Simulation summary

Calculations on monoclinic In3GaSb3As (Pm) with DFT (PBEsol) yield a volume of 31 Å³/atom.
With DFT (r2SCAN), we obtain for tetragonal ZnNbTi2 (I4/mmm) a volume of 16 Å³/atom.
Calculations on monoclinic Sn4Pb4S2TeSe5 (Pm) with PET-MAD-S 1.6 (machine-learned potential) yield a volume of 29 Å³/atom.
With DFT (r2SCAN), we obtain for tetragonal Al2CaPo4 (I422) a volume of 35 Å³/atom.
With DFT (PBEsol), we obtain for hexagonal Hf6GeAs2 (P-62m) a volume of 19 Å³/atom.
Calculations on orthorhombic Ru2YCP (Cmcm) with DFT (PBEsol) yield a volume of 14 Å³/atom.
With DFT (PBEsol), we obtain for tetragonal TaNa2CsSe4 (I-42m) a volume of 32 Å³/atom.
Calculations on monoclinic Sc3Sb2Te (C2/m) with r2SCAN+SOC yield a volume of 25 Å³/atom.
Calculations on monoclinic ZrCaAs2O8 (C2/m) with MACE-MPA-0 (machine-learned potential) yield a volume of 15 Å³/atom.
Calculations on Mg3ZnSi4N8 (C2) with hybrid DFT (HSE06) yield a volume of 10 Å³/atom.
With DFT (r2SCAN), we obtain for orthorhombic Zn8SeTe7 (Pmm2) a volume of 28 Å³/atom.
As measured, GaAs (F-43m) has a volume of 22.59 Å³/atom (diffraction). Calculations on wurtzite GaAs (P63mc) with DFT (PBEsol) yield a volume of 23 Å³/atom.